Computed values

GGA-PBE run on CuSeS8 (C2) finished: net moment = 0.00 μB per atom
r²SCAN run on NaSrRuTcO6 (P21) finished: net moment = 0.00 μB per atom
r2SCAN+U run on Sr2Co2O5 (P4/mbm) finished: volume = 13.0 Å³ per atom [expt.: Sr2Co2O5 (Ima2): volume = 13.36 Å³/atom (diffraction)]
r²SCAN run on Mg2IrAg (Fm-3m) finished: net moment = 0.00 μB per atom
GGA-PBE run on half-Heusler ZrCoAs finished: energy of formation = -0.87 eV per atom
r²SCAN run on PaMn2P2 (I4/mmm) finished: volume = 15.2 Å³ per atom
HSE run on AsCl5 (Pmmn) finished: calculated least direct gap = 2.64 eV
r2SCAN+rVV10 run on TlDySe2 (R-3m) (remark: 4f moments left out) finished: net moment = 0.00 μB per atom
HSE run on Hf3GeO8 (I-42m) finished: calculated least direct gap = 6.57 eV, calculated band gap with spin-orbit coupling = 6.37 eV, density = 9.44 g/cm³, energy above competing phases = 16 meV/atom
r2SCAN+U fit to orders, Monte Carlo run on SrAg2MnV2O8 (C2/c) finished: Curie temperature by the fit to orders = 5 K
PBE0 run on PbF2 (P4/nmm) finished: calculated band gap = 6.04 eV [expt.: PbF2 (phase not stated): band gap = 5.8 eV (300 K)]
r2SCAN+rVV10 run on K3SiTe3 (C2/m) finished: density = 3.43 g/cm³, energy above competing phases = -83 meV/atom, cohesive energy = 3.13 eV/atom [expt.: density = 3.36 g/cm³ (monoclinic, directly measured)]
r²SCAN run on K2CdO2 (Pbcn) finished: volume = 19.1 Å³ per atom [expt.: volume = 19.20 Å³/atom (diffraction)]
GGA-PBE run on KZnSb (P63/mmc) finished: volume = 32.4 Å³ per atom [expt.: volume = 31.24 Å³/atom (diffraction)]
PBEsol+DMFT at 600 K, paramagnetic run on ilmenite NiTiO3 (R-3) finished: largest instantaneous local moment along one axis by DMFT = 1.90 μB, paramagnet's largest lasting local moment along one axis by DMFT = 1.9 μB, gap of the paramagnet by DMFT = 3.3 eV
r²SCAN run on CoIrBeSi (F-43m) finished: energy of formation = -0.60 eV per atom